Calculated properties

NaLiAg2HfS4 (P-42m)
functional: GGA-PBEsol
Voigt–Reuss–Hill shear modulus: 11.69 GPa
Young's modulus (Voigt–Reuss–Hill average): 31.24 GPa
highest phonon frequency at q = 0 for the cell used in the calculation: 427.7 cm⁻¹
energy of mixing ΔE_mix (reference states: NaAg3HfS4 and NaLi3HfS4, both in space group P-43m): -5.937 meV atom⁻¹
Poisson's ratio (Voigt–Reuss–Hill average): 0.337
aggregate compressional wave velocity V_P: 3.346 km/s

NbNi2Al3 (No. 123)
functional: GGA-PBEsol
mean atomic volume: 13.2 Å³ per atom

MgHgS2 (R-3m), +1% biaxial strain in the (0001) plane
functional: WC
strain energy: 1.136 meV atom⁻¹
⟨σ_∥⟩ (tension positive): 0.747 GPa

NiSn (No. 191)
functional: r²SCAN
mean atomic volume: 17.1 Å³ per atom
experimental value: NiSn (P63/mmc): volume = 18.18 Å³/atom (diffraction)